## Ga4Al2N5P (space group R3), O substituting for N (site 3 of 3), 1 in 10
MS-B86bl results
computed widest gap near the Fermi level: 1.075 eV
computed gap between filled and empty levels: 0.000 eV

## BaSnO3 (barium tin oxide) (space group Imma), Ga atom occupying a Sn lattice site, 1 in 6
HSE results
computed widest gap near the Fermi level: 2.300 eV
computed gap between filled and empty levels: 0.000 eV
measured: undoped BaSnO3 (perovskite, Pm-3m): band gap 3.1 eV

## BaInVF6 (space group P3m1), neutral V interstitial, 27-atom cell
HSE results
computed widest gap near the Fermi level: 1.831 eV
computed gap between filled and empty levels: 0.164 eV
net spin moment of the cell: 11 μB
largest spin moment on one atom: 2.332 μB

## Nb2O5 (niobium(V) oxide) (space group P-1), Ru atom occupying a Nb lattice site, 1 in 8
r²SCAN results
computed widest gap near the Fermi level: 0.951 eV
computed gap between filled and empty levels: 0.951 eV
measured: Nb2O5 (phase not stated): band gap 3.4 eV (n-type)

## Al7As3Sb4 (space group R3m)
DFT-LDA results
computed widest gap near the Fermi level: 0.430 eV
computed gap between filled and empty levels: 0.430 eV

## SrSn2Te3 (space group Pmc21), Bi substituting for Sn (6-fold site), 1 in 8
HSE results
remark: doubtful: a hybrid seldom loses a moment, so this one has probably kept a false state from its start
computed widest gap near the Fermi level: 0.610 eV
computed gap between filled and empty levels: 0.000 eV
net spin moment of the cell: 0.000 μB
largest spin moment on one atom: 0.000 μB

## Ag2Te3Mo3O16 (space group C2), neutral Te self-interstitial, 24-atom cell
LDA+U results
remark: doubtful: a missing or small moment may come from starting with too little spin, or none
computed widest gap near the Fermi level: 1.093 eV
computed gap between filled and empty levels: 0.711 eV
measured: undoped Ag2Te3Mo3O16 (C2): band gap 2.85 eV

## Ba2MnAs2O8 (space group P-1), Sn substituting for As, 1 in 4
OFR2 results
computed widest gap near the Fermi level: 0.689 eV
computed gap between filled and empty levels: 0.689 eV